Simulation summary

Crystal; Symmetry; Functional; Cell volume per atom [A^3/atom]; lab value
Ba3In2O4Y; P2_1/m, no. 11; GGA-PBEsol; 22.2; -
Ag2RaS4Sn; P3_121, no. 152; r²SCAN; 26.8; -
Ca2SnTe3; P-3m1, no. 164; r²SCAN+rVV10; 32.2; -
CuGaSTe; Cc, no. 9; r²SCAN; 22.6; -
Ga2GeNi3; P6_3/mmc, no. 194; r²SCAN; 13.8; -
Ag12Cd5EuSe12SiSn5Te12; C2, no. 5; r²SCAN+rVV10; 29.9; -
HfN5O4PZn7; Cc, no. 9; HSE; 11.9; -
ZnCl2; P42/mnm; r²SCAN+rVV10; 20.6; ZnCl2 (P21/c): volume 25.10 Å³/atom (diffraction)
N4Sc3Zr; Pm-3m, no. 221; r²SCAN; 11.5; -
MgVO2; R-3m; r²SCAN+U+rVV10; 9.6; -
Ba2Pd8S2Sb9Sc8Zr; I-4m2, no. 119; GGA-PBEsol; 22.5; -
Al6O48SeSi16Tc; P1, no. 1; r²SCAN+rVV10; 12.2; -